{"formula": "TlScS2", "sg": "P-3m1", "xc": "HSE06", "calculated bandgap [eV]": 0.71, "expt.": "TlScS2 (P63/mmc): band gap = 1.51 eV (optical)"}
{"formula": "GaY2LaO6", "sg": "P21, monoclinic", "xc": "HSE06", "calculated bandgap [eV]": 5.14}
{"formula": "ZnCuYAs2", "sg": "P3m1, trigonal", "xc": "HSE06", "calculated bandgap [eV]": 0.43}
{"formula": "FeHPO3 (iron(II) phosphite)", "sg": "Pnma, orthorhombic", "xc": "HSE06", "calculated bandgap [eV]": 4.22}
{"formula": "Ti3Al2Na2O9", "sg": "P-3m1, trigonal", "xc": "HSE06", "calculated bandgap [eV]": 0.88}
{"formula": "BaGeBr4", "sg": "P21, monoclinic", "xc": "HSE06", "calculated bandgap [eV]": 4.03}
{"formula": "Cm3Pd2Ga5Al4", "sg": "Amm2", "xc": "r2SCAN", "calculated bandgap [eV]": 0.00}
{"formula": "ordered Cs0.5Rb0.5InI3", "sg": "Fm-3m, cubic", "xc": "r²SCAN+rVV10", "calculated bandgap [eV]": 0.00}
{"formula": "Bi2TbO4I", "sg": "P4/mmm, tetragonal", "xc": "r²SCAN+rVV10", "remark": "4f levels left out", "calculated bandgap [eV]": 1.81}
{"formula": "TiHfLiO4", "sg": "Imma, orthorhombic", "xc": "r2SCAN", "calculated bandgap [eV]": 0.06}
{"formula": "Sn2InCsTe6", "sg": "P-31m, trigonal", "xc": "HSEsol", "calculated bandgap [eV]": 0.41}
{"formula": "Lu2Hf2O7 (lutetium hafnate)", "sg": "Cmmm, orthorhombic", "xc": "HSE06", "calculated bandgap [eV]": 3.28}
{"formula": "AuNa2Sb", "sg": "Cmcm, orthorhombic", "xc": "HSE06", "calculated bandgap [eV]": 0.67}
{"formula": "MoRb2Br6", "sg": "I4/mmm, tetragonal", "xc": "HSE06", "calculated bandgap [eV]": 1.21}
{"formula": "rock-salt germanium telluride", "xc": "PBE", "calculated bandgap [eV]": 0.38, "expt.": "GeTe (distorted rock salt, R3m): band gap = 0.6 eV"}
{"formula": "ordered RbAlSe1.5S0.5", "sg": "Cm, monoclinic", "xc": "HSE06", "calculated bandgap [eV]": 3.94}
{"formula": "InLuRb2Br6", "sg": "Pc, monoclinic", "xc": "HSE06", "calculated bandgap [eV]": 4.30}
{"formula": "Cu2MoO4", "sg": "C2/c", "xc": "HSE06", "calculated bandgap [eV]": 1.89}
{"formula": "Hf2CO2", "sg": "P-3m1, trigonal", "xc": "HSE06", "calculated bandgap [eV]": 1.55}
{"formula": "Mo2InCuO8", "sg": "C2/m, monoclinic", "xc": "r2SCAN", "calculated bandgap [eV]": 1.53}
{"formula": "NiZrB2", "sg": "Pnma, orthorhombic", "xc": "PBE", "calculated bandgap [eV]": 0.00}
{"formula": "Rb2(OH)Cl", "sg": "P21/m", "xc": "HSE06", "calculated bandgap [eV]": 5.30}
{"formula": "K2TlCl3", "sg": "Immm", "xc": "DD-RSH-CAM with spin-orbit coupling", "calculated bandgap [eV]": 5.94}
{"formula": "C4OS5", "sg": "P21, monoclinic", "xc": "HSE06", "calculated bandgap [eV]": 2.48}
{"formula": "BeLi4TeBr4", "sg": "P3m1, trigonal", "xc": "HSE06", "calculated bandgap [eV]": 3.77}
{"formula": "B3O4F", "sg": "Pca21", "xc": "DD-r²SCANH", "calculated bandgap [eV]": 13.26}
{"formula": "Ga4CsAs3Se2", "sg": "P-4m2, tetragonal", "xc": "DD-r²SCANH with spin-orbit coupling", "calculated bandgap [eV]": 1.65}
{"formula": "3R-silver ferrite", "xc": "HSE06", "calculated bandgap [eV]": 2.41, "expt.": "optical gap = 1.82 eV (3-layer polytype, powder, diffuse reflectance)"}
{"formula": "TaInF6", "sg": "Fm-3m, cubic", "xc": "r2SCAN", "calculated bandgap [eV]": 4.10}
{"formula": "MnLiCl3", "sg": "P1, triclinic", "xc": "r2SCAN", "calculated bandgap [eV]": 3.27}
{"formula": "Cs2Ca2BrCl5", "sg": "I422", "xc": "HSE06", "calculated bandgap [eV]": 6.47}
{"formula": "S (sulfur)", "sg": "P3121, trigonal", "xc": "r²SCAN+rVV10", "calculated bandgap [eV]": 2.12, "expt.": "S (Fddd): band gap = 2.5 eV"}